DFT results

## bismuth (I4/mmm, No. 139)
HSE06 results
mean atomic volume: 30 Å^3/atom
experimental value: Bi (R-3m): volume = 35.38 Å³/atom (diffraction)

## Sn₃Cu₃Pd₄Ni₂ (P3m1, No. 156), at 4 gigapascals
SCAN results
average DOS within approximately ±0.4 eV of the Fermi level: 0.447 states/eV per atom

## In₂Nb₃Hf (P1, No. 1), (001) biaxial strain, ε = -3%
HSE12+SOC results
calculated band gap: 0.0 eV

## Hg₂MgTe₃ (Imm2, No. 44)
LMBJ results
harmonic average of the effective mass of holes over crystal directions: 0.227 m₀